DFT results

Formula, Symmetry, Case, Theory, Remark, Top optical phonon [cm-1], experiment
Hf4AsN2S, #187, -, PBEsol, without LO-TO splitting, 520, -
PtCu2Al2, P3m1, -, PBEsol, without LO-TO splitting, 364, -
YZr3, #123, -, HSE06, without LO-TO splitting, 182, -
half-Heusler ScRhTe, -, -, PET-MAD-S 1.6+D3(BJ) (machine-learned potential), without LO-TO splitting, 223, -
ZnInF6, R-3, -, HSE06, without LO-TO splitting, 563, -
ordered Mg0.5Hg0.5Se, #156, -, SOGGA11, without LO-TO splitting, 298, -
Au3VTe4, #215, -, PBEsol, without LO-TO splitting, 240, -
ZrTiSe4Br4, C2, -, MACE-MPA-0+D3(BJ) (machine-learned potential), without LO-TO splitting, 293, -
InS, #58, -, r²SCAN, without LO-TO splitting, 338, "highest zone-centre phonon 317.6 cm⁻¹ (single crystal, 300 K, Raman scattering)"
PbLaS2F, #129, in the BaLaS2F lattice, r²SCAN, without LO-TO splitting, 345, -
ordered Al0.5Ga0.5N, #160, ε_biax = +0.8% in the (0001) plane, PBEsol, without LO-TO splitting, 770, -
Ba2CaMgC4O12, #6, -, r²SCAN, without LO-TO splitting, 1534, -
Sc3Au2Sn3, #189, -, PBEsol, without LO-TO splitting, 228, -
delafossite CuAlO2, R-3m, -3% biaxial strain in the (11-20) plane, PBEsol, without LO-TO splitting, 822, "unstrained CuAlO2 (delafossite, R-3m): highest zone-centre phonon 767 cm⁻¹ (powder, Raman spectroscopy)"
Ru2PtPd, #123, -, SevenNet-0 (machine-learned potential), without LO-TO splitting, 167, -
VRh, #10, -, r²SCAN, without LO-TO splitting, 294, -
WPtCu, #129, "(110) biaxial strain, ε_∥ = +2%, ε_⊥ = 0", PBEsol, without LO-TO splitting, 207, -
Sn2PbGeSe2Te2, #6, ε_biax = -1.6% in the (001) plane, rVV10, without LO-TO splitting, 173, -
CuPdNi2Ge2, #99, -, MACE-MPA-0 (machine-learned potential), without LO-TO splitting, 255, -
Ba2CN2BrI, Cm, at 1.5 GPa, PBEsol, without LO-TO splitting, 1996, -
GeSi3C3Sn, Amm2, -, PET-OMat-S (machine-learned potential), without LO-TO splitting, 755, -
NaCaAsO4, I-4, -, PBEsol, without LO-TO splitting, 800, -
ordered CdSe0.5Te0.5, #156, -, GAM, without LO-TO splitting, 170, -
KLiPdF6, #149, in the RbLiPdF6 lattice, PBEsol, without LO-TO splitting, 593, -
SrGeP, #129, -, HSE06, without LO-TO splitting, 415, -
InAsO4, #141, -, r²SCAN, without LO-TO splitting, 892, -
epsilon-Ti2N, P42/mnm, -, r²SCAN, without LO-TO splitting, 643, -
MoO2, #160, -, SevenNet-0+D3(BJ) (machine-learned potential), without LO-TO splitting, 780, "MoO2 (monoclinic, P21/c): highest zone-centre phonon 740 cm⁻¹ (film, Raman spectroscopy)"
Zr5Ni3, P4/mmm, -, r²SCAN, without LO-TO splitting, 203, -
YScIn2N4, #123, -, PET-OMat-S (machine-learned potential), without LO-TO splitting, 480, -
NaCaMgInBr6, #146, -, MACE-MPA-0 (machine-learned potential), without LO-TO splitting, 202, -
Ba2LiAuO4, #123, -, SevenNet-l3i5 (machine-learned potential), without LO-TO splitting, 510, -